GaCuNi₂ (space group I4̄m2)
functional: BEEF-vdW
basal-plane ρλ: 10.44 10⁻¹⁶ Ω m²
ρλ along the c-axis: 6.436 10⁻¹⁶ Ω m²

Rh₂NbMg (space group P4/mmm)
functional: PET-OMat-S (machine-learned potential)
ΔHf: -0.49 eV/atom

VAlNaO₄ (space group I4̄)
functional: HSE06 hybrid DFT
theoretical electronic band gap: 2.56 eV

Pd₅Pt (space group P6̄m2)
functional: HISS
DOS within ~0.2 eV of EF: 1.478 states/eV per atom

SnPdNi₂ (space group P4/mmm)
functional: DFT (PBEsol)
remark: doubtful: the cell and its end members may not have kept one structure
Pd₃Sn–Ni₃Sn mixing energy (Pm3̄m endmembers as reference): 33.20 meV/atom

ordered InAs₀.₅Sb₀.₅ (space group P4̄m2)
functional: DFT (PBEsol)
volume: 31.4 Å^3/atom

AgCuAsO4 (space group I-4)
functional: MACE-MPA-0 (machine-learned potential)
remark: without LO-TO splitting
ω_max(Γ): 701 cm⁻¹

GaAcF₆ (space group R3̄m), at p = 8 GPa
functional: r2SCAN meta-GGA
static relative permittivity: 9.6

ZrLi₂Cl₆ (space group R3̄)
functional: rev-vdW-DF2
Voigt–Reuss–Hill shear modulus: 11.24 GPa
E_VRH: 28.09 GPa
C11: 47.86 GPa
C12: 13.17 GPa
C13: 6.56 GPa

Al₂BaO₄ (space group P6₃22), uniaxial strain ε = -1.5% along [11̄00]
functional: r2SCAN meta-GGA
volume: 14.8 Å^3/atom
expt.: unstrained Al2BaO4 (P6322): volume 14.88 Å³/atom (diffraction)

CsTlSnF6 (space group P312)
functional: vdW-DF3-opt2
volume: 22.6 Å^3/atom

ordered W₀.₇₅Mo₀.₂₅ (space group Pm3̄n)
functional: MS-B86bl
remark: doubtful
DOS within ~0.2 eV of EF: 0.403 states/eV per atom

AlCo₂Lu₂ (space group Immm)
functional: HISS
remark: doubtful: it relaxed to a cell whose proportions differ from the given one's by over 8%
theoretical electronic band gap: 0.00 eV

MgTi2Cu3 (space group P4/mmm), on the lattice of MgTi2Pd3
functional: DFT-LDA
DOS within ~0.2 eV of EF: 1.160 states/eV per atom
maximum local spin moment: 0.000 Bohr magnetons

O1-NiO₂ (space group P3̄m1)
functional: optPBE-vdW
volume: 10.2 Å^3/atom

Ga (space group R3̄m), at p = 1 GPa
functional: PET-OMat-S (machine-learned potential)
remark: without LO-TO splitting
ω_max(Γ): 258 cm⁻¹
expt.: Ga (Cmce) at ambient pressure: highest zone-centre phonon 246 cm⁻¹ (Raman scattering)